DFT results

GaInO3 (P6_3/mmc) by GGA-PBE → elastic stiffness c33 252.9 GPa, elastic stiffness c44 87.49 GPa, VRH Poisson's ratio 0.310, longitudinal sound velocity v_l (polycrystalline) 6.411 km s⁻¹, transverse sound velocity v_t of the polycrystalline aggregate 3.361 km s⁻¹, Debye characteristic temperature from elastic data 488.7 K
NiPdMnFe (Pmmm) by PW91 → mean density of states in a window of roughly ±0.2 eV centred on E_F 1.060 states/eV per atom, average v_F 3.073 10⁵ m/s, spin polarization ratio near the Fermi energy -53.43 %, maximum spin magnetic moment on a single atom 3.361 Bohr magnetons
Al3GaIn2N3As3 (Cm) by LDA → mean density of states in a window of roughly ±0.4 eV centred on E_F 0.108 states/eV per atom
C11b tungsten disilicide by PET-OMat-S (machine-learned potential) → volume 13.7 Å3/atom; vs expt.: volume 13.48 Å³/atom (diffraction)
Cr3MoSi4 (R3) by r²SCAN → heat of formation -0.13 eV per atom
VNaKF6 (F-43m), (001) plane strained biaxially by +1% by GGA-PBEsol → mass density 2.667 g/cm³, ⟨d_NN⟩ 2.017 Å, minimum first-shell distance around Na 2.246 Å, longest Na–neighbour distance in the first coordination sphere 2.296 Å, strain along the (001) plane normal -0.388 %
rock salt gallium nitride (Fm-3m), 10 GPa by GGA-PBEsol → mass density 7.683 g/cm³, ⟨d_NN⟩ 2.084 Å, d_min(Ga–any atom) 2.084 Å; vs expt.: GaN (zincblende, wurtzite) at ambient pressure: density 6.1 g/cm³ (300 K)
RuZrN2 (R-3m), +1.5% uniaxial deformation along [11-20] by SevenNet-0+D3(BJ) (machine-learned potential) (remark: without LO-TO splitting) → top zone-centre optical mode 384 cm⁻¹
Ni3CoO4 (Cmmm), +3% [001] uniaxial strain, lateral dimensions fixed by rigid-ion Morse (force field) → strain energy per atom 8.065 meV/atom, axial stress under uniaxial loading (tensile positive) 8.947 GPa
HfS2 (Fd-3m), -1% biaxial strain in the (111) plane by GGA-PBE → lattice parameter along the a axis 10.32 Å, mass density 5.860 g/cm³, ⟨d_NN⟩ 2.548 Å, minimum first-shell distance around S 2.544 Å, longest S–neighbour distance in the first coordination sphere 2.553 Å, strain along the (111) plane normal 0.396 %; vs expt.: unstrained HfS2 (hexagonal, P-3m1): density 6.03 g/cm³ (theoretical density)
Cu2FeSnS4 (I-42m), +4.5% uniaxial strain along [110] by r²SCAN → maximum spin magnetic moment on a single atom 3.354 Bohr magnetons
Ga3InSe3S (P3m1), +1.5% uniaxial deformation along [0001] by PBE0 → calculated band gap 2.46 eV
AlGa2InSb4 (Cm) by MACE-MPA-0 (machine-learned potential) → frequency of the lowest Γ-point optical mode (negative values denote imaginary frequencies) 41.60 cm⁻¹
Cu4PtCo2 (R3m) by r²SCAN → calculated band gap 0.00 eV
RuTaO4 (Cmmm) by GGA-PBEsol → net magnetic moment μ 0.04 Bohr magnetons per atom
rutile-type silica by LDA → heat of formation -3.16 eV per atom; vs expt.: formation enthalpy -874.4 kJ/mol (stishovite, 298 K)